{"formula": "FePtPdNi", "sg": "Pmmm", "xc": "PET-OMat-S (machine-learned potential)", "bulk modulus B0 [GPa]": 142}
{"formula": "Mg₂SrSb₂", "sg": "P-3m1", "case": "neutral Sb-on-Mg antisite, 30-atom cell", "xc": "DFT-PBE", "average outward relaxation of the first-neighbor shell around the defect [Å]": 0.185, "displacement d_max of the most displaced host atom [Å]": 0.206}
{"formula": "wurtzite CdS", "sg": "P6₃mc", "case": "(10-10) facet, 14.3 Å film", "xc": "DFT (r2SCAN)", "γ_surf [J/m²]": 0.4}
{"formula": "S-phase Al₂CuMg", "xc": "DFT-PBEsol", "unit cell dimension a [Å]": 3.961, "b lattice parameter [Å]": 9.243, "c-axis length [Å]": 7.076, "measured": "a = 4.012, b = 9.265, c = 7.124 Å (diffraction, on the paper's own axes)"}
{"formula": "Cd₂BaCTe", "sg": "P3m1", "xc": "PET-MAD-S 1.6 (machine-learned potential)", "softest optical mode frequency at q = 0 (negative if unstable) [cm⁻¹]": 65.20}
{"formula": "RbBa2PCl2", "sg": "P-6m2", "case": "(11-20) surface, 8.9 Å film", "xc": "DFT-PBEsol", "CBM depth below vacuum [eV]": 1.8}
{"formula": "CuAl₂", "sg": "P-3m1", "xc": "DFT (r2SCAN)", "D(E) averaged from about 0.4 eV below to about 0.4 eV above EF [states/eV per atom]": 0.250}
{"formula": "PtNiAl2", "sg": "Pmmm", "xc": "MACE-MPA-0 (machine-learned potential)", "atomic volume [Å³/atom]": 13}
{"formula": "L10 PdNi", "case": "(110) facet, 7.5 Å film", "xc": "DFT-PBEsol", "D(E) averaged from about 0.2 eV below to about 0.2 eV above EF [states/eV per atom]": 1.668, "electron spin polarization in an energy window around EF [%]": -73.10, "maximum local spin moment [μB]": 0.880}
{"formula": "TiGeSi", "sg": "F222", "case": "(110) surface, 8.5 Å film", "xc": "DFT (LDA)", "work function Φ [eV]": 4.1}
{"formula": "Pd₃P₂S₈", "sg": "P-3m1", "case": "isolated sheet, 3 layers", "xc": "vdW-DF", "ionisation energy [eV]": 6.1}
{"formula": "Nb2WCN2", "sg": "P3m1", "case": "S substituting for N (next to 6 Nb), 1 in 8", "xc": "DFT-PBE", "D(E) averaged from about 0.4 eV below to about 0.4 eV above EF [states/eV per atom]": 0.145}